Simulation summary

DFT-r2SCAN run on monoclinic Au2 Co1 Cu1 Sn4 (space group P2/m, #10), [001] axis strained uniaxially by +1.5% finished: lattice parameter a = 5.284 Å, unit cell dimension b = 4.146 Å, lattice constant c = 7.302 Å, theoretical density = 10.29 g/cm^3, average nearest-neighbor distance = 2.630 Å, smallest first-neighbour distance of cobalt = 2.622 Å
Stillinger-Weber (force field) run on tetragonal S2 Se3 Zn5 (space group I-4m2, #119), +0.5% (100) biaxial strain finished: V/N = 21.8 Å³/atom
DFT (LDA) run on MnPtAgSn (space group F-43m), on the lattice of MnPtAgGe finished: calculated E_g = 0.00 eV
PET-OMat-S (machine-learned potential) run on trigonal Cd2 Hg1 S4 Zn1 (space group P3m1, #156), 40% unlike-species pairs, P3m1 ordering finished: V/N = 24.9 Å³/atom
DFT-PBE run on Mg3Cd3Zn2O8 (space group Pmm2), +3% biaxial strain in the (001) plane finished: strain energy = 14.26 meV per atom, mean in-plane stress σ_∥ (positive = tensile) = 6.685 GPa
DFT-PBEsol run on hexagonal W (space group P6_3/mmc, #194) finished: near-Fermi-level density of states (DOS, window half-width ≈ 0.2 eV) = 0.991 states/eV per atom
DFT-PBE run on S1 Se1 W1, sheet (remark: doubtful) finished: CBM depth below vacuum = 3.21 eV
DFT-PBE run on rosiaite-type SrSb2O6, +3% (0001) biaxial strain finished: lattice parameter a = 5.514 Å, lattice constant c = 5.316 Å, theoretical density = 5.067 g/cm^3, average nearest-neighbor distance = 2.110 Å, smallest first-neighbour distance of strontium = 2.610 Å, distance from strontium to the furthest atom in its first coordination sphere = 2.610 Å [measured: unstrained SrSb2O6 (P-31m): a = 5.272, c = 5.366 Å]
HSE06@PBE run on orthorhombic As2 Ge1 K1 Na1 (space group Ima2, #46), -1% (001) biaxial strain finished: calculated E_g = 1.32 eV
PET-OMat-S (machine-learned potential) run on trigonal Al1 As1 Ga1 N1 (space group P3m1, #156), [0001] axis strained uniaxially by +1.5% finished: V/N = 16.6 Å³/atom
DFT-PBE run on 4H-Ge, +3.6% [1-100]/[11-20] shear strain finished: strain energy = 4.403 meV per atom, shearing stress = 1.614 GPa
Stillinger-Weber (force field) run on rhombohedral Hg1 S2 Zn1 (space group R3m, #160) finished: G_H = 28.24 GPa, aggregate Young's modulus Y (VRH) = 76.43 GPa, c11 = 131.5 GPa, c12 = 66.22 GPa, c13 = 63.89 GPa, c33 = 130.0 GPa
DFT-PBEsol run on cubic Li1 Sc1 Sn1 (space group F-43m, #216) (remark: without LO-TO splitting) finished: top zone-centre optical mode = 463 cm⁻¹
HSE06@PBE run on In3GaTeSe3 (space group P3m1), +1% uniaxial strain along [0001] finished: calculated E_g (direct) = 1.001 eV
PBE+D3(BJ) run on tetragonal Mg1 O6 Sn5 (space group P4mm, #99), +0.8% (001) biaxial strain finished: V/N = 17.5 Å³/atom
SCAN run on tetragonal Pb1 S2 (space group I4/mcm, #140), +1% (100) biaxial strain, out-of-plane dimension fixed finished: calculated E_g (direct) = 1.013 eV
DFT-PBE run on tetragonal Fe1 Ni5 Pd1 Re1 (space group P4/mmm, #123) finished: net spin moment = 0.60 Bohr magnetons per atom
DFT-HSE06 run on monoclinic Ca2 N3 V1 (space group C2/c, #15), +0.75% (001) biaxial strain finished: calculated E_g (direct) = 2.870 eV
DFT-PBEsol run on Br1 In2 P1, sheet, -1.2% equibiaxial in-plane strain finished: CBM depth below vacuum = 5.23 eV
optB88-vdW run on hexagonal Br1 N2 Sc1 V2 (space group P-6m2, #187), [1-100] axis strained uniaxially by +3% finished: V/N = 13.4 Å³/atom
HSE06@PBE run on tetragonal O6 Sn5 Zn1 (space group P4mm, #99) finished: calculated E_g (direct) = 2.153 eV
PBE+D3(BJ) run on β-HfNCl, +1.6% (0001) biaxial strain finished: low-frequency dielectric constant = 11.2
PBE+D3(BJ) run on rock-salt InAs finished: c44 = 15.99 GPa, Poisson's ratio (Hill) = 0.320, polycrystalline P-wave velocity = 3.962 km s⁻¹, transverse wave speed c_T in a polycrystalline solid = 2.037 km s⁻¹, Debye temperature from elastic constants = 239.1 K [measured: InAs (F-43m): Poisson's ratio 0.3, longitudinal speed of sound 4.35 km/s, transverse speed of sound 2.35 km/s; InAs (zincblende, F-43m): Debye temperature 251 K (calorimetric, low-temperature limit)]
DFT-PBEsol run on monoclinic Ga3 Sn5 (space group C2/m, #12), fixed In5Ga3 cell finished: calculated E_g = 0.00 eV
r2SCAN+rVV10 run on calcite-type ScBO3 (space group R-3c) finished: V/N = 9.9 Å³/atom [measured: volume 9.93 Å³/atom (diffraction)]
MACE-MPA-0 (machine-learned potential) run on orthorhombic O6 Si2 Ti1 (space group C222, #21), under an applied pressure of 6 GPa finished: V/N = 15.1 Å³/atom
SevenNet-l3i5 (machine-learned potential) run on CuAl2-type Ta2Ni finished: V/N = 15.7 Å³/atom [measured: volume 15.69 Å³/atom (diffraction)]
PET-OMAD-S (machine-learned potential) run on trigonal In9 Lu2 Sc1 (space group P-3m1, #164) finished: c44 = 21.28 GPa, Poisson's ratio (Hill) = 0.336, polycrystalline P-wave velocity = 3.275 km s⁻¹, transverse wave speed c_T in a polycrystalline solid = 1.627 km s⁻¹, Debye temperature from elastic constants = 191.7 K
HSE06@PBE run on 2H-MoS2, under an applied pressure of 0.5 GPa finished: calculated E_g (direct) = 2.236 eV
DFT-PBEsol run on gamma-MoC (space group P-6m2) finished: bulk elastic modulus = 373 GPa
PET-MAD-S 1.6 (machine-learned potential) run on monoclinic Ge3 Si3 Sn2 (space group Cm, #8), [100] axis strained uniaxially by +2.4% finished: V/N = 24.9 Å³/atom
PET-OMat-S (machine-learned potential) run on hexagonal Ca1 Ge1 Mg1 Se3 (space group P-6, #174) finished: ΔH_f = -0.89 eV per atom